PBEsol+D3(BJ) gives the (110) surface of β-SrSi2 (I41/amd) (10.9 Å film) a theoretical band gap of 0.00 eV. Measurements on bulk SrSi2 (P4332) find a band gap of 0.04 eV (polycrystal, electrical transport).
HSE06@PBE predicts that Cd2HgS2Se (P3m1) has a theoretical band gap of 0.96 eV.
PW91 predicts that a (10-10)-oriented α-disodium disulfide surface (film 17.6 angstroms in thickness) has a theoretical band gap of 0.32 eV.
PW91 predicts that a (100) film of TiO2 (about 12 Å thick, with S for the outermost O) has a theoretical band gap of 1.38 eV.
HSE06@PBE predicts that a (010)-oriented ordered Sn0.5Si0.5O2 surface (Cmmm) (film 12.9 angstroms in thickness) has a theoretical band gap of 3.25 eV.
revPBE gives a (0001)-cut slab of elemental antimony (~7 Å thick) a theoretical band gap of 0.17 eV.
HSE06 gives a (110)-oriented zinc-blende aluminum monophosphide surface (F-43m) (film 5.8 angstroms in thickness) a theoretical band gap of 1.03 eV. In the lab, bulk AlP (F-43m) shows a band gap of 2.45 eV (300 K, indirect absorption edge).
HSE06@PBE predicts that the (010) surface of GeSi2N4 (P21/m) (5.9 Å film) has a theoretical band gap of 2.96 eV.
LDA gives a (11-20)-oriented ordered Mg0.5Zn0.5S0.5Se0.5 surface (P3m1) (film 6.1 angstroms in thickness) a theoretical band gap of 2.61 eV.
PBE predicts that a (101)-oriented Mo2Co surface (I4/mcm) (film 9.2 angstroms in thickness) has a theoretical band gap of 0.00 eV.
PBE predicts that a sheet of HfSSe (P3m1) (3 layers) has a theoretical band gap of 0.61 eV.
SCAN predicts that In2Al5PAs6 (Cm) has a theoretical band gap of 1.39 eV.
r2SCAN gives hexagonal diamond (carbon) a theoretical band gap of 3.59 eV. As measured, C (diamond, Fd-3m) has a band gap of 5.5 eV.
HSE06 predicts that ordered CdGe0.5Si0.5O3 (R3) has a theoretical band gap of 3.42 eV.
HSE06 predicts that the (100) surface of InGaAlAs3 (Imm2) (4.2 Å film) has a theoretical band gap of 2.16 eV.
HSE06@PBE predicts that indium(II) sulfide (R3m) has a theoretical band gap of 1.30 eV. Experiment gives InS (Pnnm) a band gap of 1.9 eV (single crystal, 300 K, optical measurements).
PBE0 predicts that TaVSb2O10 (Cm) has a theoretical band gap of 3.20 eV.
rVV10 predicts that the (010) surface of SnS (Pnma) (4.0 Å film) has a theoretical band gap of 1.18 eV. In the lab, bulk SnS (orthorhombic layered, Pnma) shows a band gap of 1.15 eV (80 K, optical absorption).
RPBE predicts that a (100)-oriented W3Ge2Si4 surface (C2/m) (film 17.9 angstroms in thickness) has a theoretical band gap of 0.00 eV.
HSE06 gives ordered SrZr0.5Ti0.5O3 (Fm-3m) a theoretical band gap of 4.02 eV.
WC predicts that a (111)-oriented vacancy-ordered double perovskite cesium hexaiodozirconate surface (film 13.3 angstroms in thickness) has a theoretical band gap of 1.78 eV.
HSE06@PBE gives a two-dimensional crystal of WSeTe (P63mc) (2 ML) a theoretical band gap of 1.32 eV.
HSE06+D3(BJ)-ATM gives Nb2Br3Cl5 (P1) a theoretical band gap of 1.87 eV.
HSE06 predicts that a two-dimensional crystal of ordered Sn0.5Ge0.5Sb2Se2Te2 (Cm) (1 layer thick) (remark: doubtful: the step to a band edge, which was taken from another method's bands, may not hold here) has a theoretical band gap of 0.24 eV.
PW91 gives alpha-quartz SiO2 (P3221) a theoretical band gap of 5.86 eV. In the lab, it shows a band gap of 9.0 eV (quartz, approximate).
LDA gives cubic plumbous fluoride a theoretical band gap of 4.25 eV. When PbF2 (Fm-3m) is measured, the band gap is 5.0 eV (CaF2 type, approximate).
PBE+D2 gives a two-dimensional crystal of rhombohedral chromic chloride (R-3) (1 layer thick) a theoretical band gap of 1.79 eV. Experimentally, CrCl3 (2D monolayer of edge-sharing CrCl6 octahedra, R-3) has a band gap of 2.68 eV (monolayer, film, 4.3 K, scanning tunnelling spectroscopy).
HSE06 predicts that GaAl3B2N6 (Cm) has a theoretical band gap of 5.32 eV.
HSE06 predicts that wurtzite AlN (P63mc) has a theoretical band gap of 5.38 eV. In the lab, it shows a band gap of 6.02 eV.
HSE06 gives a (11-20)-cut slab of KCaCO3F (~8 Å thick) a theoretical band gap of 5.48 eV.
HSE06 predicts that a (11-20)-oriented LiNbO3-type lithium metatantalate surface (film 5.2 angstroms in thickness) has a theoretical band gap of 5.43 eV. Experimentally, bulk LiTaO3 (R3c) has a band gap of 4.8 eV (powder, UV-vis diffuse reflectance).
HSE06@PBE predicts that silver tetrachloroaluminate (C2/m) has a theoretical band gap of 4.52 eV.